Calculated properties

Sr-Ca-Pd compound SrCaPd (space group F-43m) / r²SCAN / partial charge on palladium from Bader analysis: -2.40 e
Sc-Mg-In compound ScMgIn (space group Cmmm) / r²SCAN / shear modulus: 25 GPa / modulus of elasticity in tension: 66 GPa
potassium sodium beryllium fluoride K3NaBe2F8 (space group P-3m1) / r²SCAN / enthalpy of formation: -3.31 eV per atom
hexagonal WO3 (space group P6/mmm) / GGA-PBE / calculated minimum direct band gap: 1.39 eV; vs expt.: WO3 (P21/c): smallest direct gap 3.5 eV (direct optical gap, photoelectrochemical)
gold bismuth iodide AuBi2I (space group R-3m) / r²SCAN / magnetization M: 0.00 μ_B/atom
Ca3Cu2O4Cl2 (space group I4/mmm) / r²SCAN / volumetric mass density: 4.00 g cm⁻³ / energy relative to the most stable decomposition products: -6 meV/atom / cohesive energy: 4.77 eV per atom
Rh-Zr-In compound Rh2ZrIn (space group Fm-3m) / GGA-PBE / mean atomic volume: 17.3 A^3/atom
magnesium nickel oxide MgNiO2 (space group Fd-3m) / r²SCAN / mean atomic volume: 9.2 A^3/atom
gold tantalum chloride AuTaCl7 (space group P1), spin polarization neglected / r2SCAN+D4 / volumetric mass density: 4.15 g cm⁻³
actinium nickel chromium oxide Ac2NiCrO6 (space group C2/m) / r2SCAN+U / magnetization M: 0.40 μ_B/atom
lithium barium aluminum oxide LiBa2AlO4 (space group I-4) / r2SCAN+U / enthalpy of formation: -2.85 eV per atom
Cs3Na2ZrAs3 (space group C2/m) / GGA-PBE / calculated bandgap energy: 1.00 eV
MgSb2O4 (space group P42/mbc) / r2SCAN+rVV10 / mean atomic volume: 15.1 A^3/atom
sodium lanthanum iron oxide NaLaFeO4 (space group P4/nmm) / r2SCAN+U / mean atomic volume: 12.9 A^3/atom
iron(III) oxide (Fe2O3) (space group P-31c) / r²SCAN / enthalpy of formation: -1.58 eV per atom; vs expt.: Fe2O3 (haematite, R-3c): formation enthalpy -824.2 kJ/mol (298.15 K)
CaAlO(BO3) (space group P-6) / HSE / calculated bandgap energy: 6.02 eV
barium praseodymium nickel oxide BaPr2NiO5 (space group Immm) / r2SCAN+U (remark: 4f moments left out) / magnetization M: 0.00 μ_B/atom
Hf2C (space group Fd-3m) / r²SCAN / volumetric mass density: 12.41 g cm⁻³ / energy relative to the most stable decomposition products: 8 meV/atom / cohesive energy: 7.55 eV per atom / total DOS at the Fermi energy: 0.32 per eV per atom
CsCu2IBr2 (space group Cmcm) / HSE / calculated minimum direct band gap: 3.27 eV
ZnAl2Se4 (space group Fd-3m) / r²SCAN / volumetric mass density: 4.87 g cm⁻³ / energy relative to the most stable decomposition products: 42 meV/atom / cohesive energy: 3.63 eV per atom; vs expt.: density 4.84 g/cm³ (spinel, high-pressure phase, made at 4.5 GPa and 400 C, X-ray density)
Nb3Al2N (space group P4132) / r²SCAN / magnetization M: 0.00 μ_B/atom
MnWO4 (space group F-43m) / r2SCAN+U / maximum local magnetic moment: 4.04 μ_B / net magnetization: 0.00 T / energy by which FM order is favored over the best competing order: -7 meV per magnetic atom; vs expt.: MnWO4 (wolframite, monoclinic P2/c): ordered moment 4.5 μB (for Mn, 9 K, neutron diffraction)
Cs5Zr2Br2F11 (space group C2/m), metal: Ca, role: anode / r²SCAN / average discharge voltage to a 0.05 V cutoff vs. Ca metal: 0.90 V / specific capacity Q for Ca at potentials ≥ 0.05 V: 242 mAh/g / volumetric change when discharged against calcium to a 0.05 V cut-off: 46 %
barium strontium manganese phosphide BaSrMn2P4 (space group Amm2) / r²SCAN / volumetric mass density: 4.19 g cm⁻³ / energy relative to the most stable decomposition products: 21 meV/atom / cohesive energy: 3.97 eV per atom / total DOS at the Fermi energy: 0.11 per eV per atom
NaSbTe2 (space group R-3m) / HSE06+D3 / enthalpy of formation: -0.51 eV per atom
Eu-Pb compound Eu3Pb (space group Pm-3m) / r²SCAN / volumetric mass density: 8.34 g cm⁻³ / energy relative to the most stable decomposition products: 34 meV/atom / cohesive energy: 2.82 eV per atom / total DOS at the Fermi energy: 0.60 per eV per atom
strontium indium osmium oxide Sr2InOsO6 (space group P2_1/c) / r²SCAN / volumetric mass density: 7.28 g cm⁻³ / energy relative to the most stable decomposition products: -38 meV/atom / cohesive energy: 5.35 eV per atom
protactinium tantalum oxide PaTaO5 (space group C2/c) / r2SCAN+rVV10 / magnetization M: 0.00 μ_B/atom
orthorhombic copper zinc silicon sulfide / r²SCAN / calculated minimum direct band gap: 1.79 eV; vs expt.: smallest direct gap 3.32 eV (wurtz-stannite, 300 K)
elpasolite Rb2NaLuF6 / HSE / enthalpy of formation: -3.43 eV per atom
sodium nickel sulfide Na5NiS4 (space group I-42m) / r2SCAN+rVV10 / mean atomic volume: 22.5 A^3/atom
BeAl2SiAs4 (space group I-42m) / r2SCAN+rVV10 / calculated bandgap energy: 1.45 eV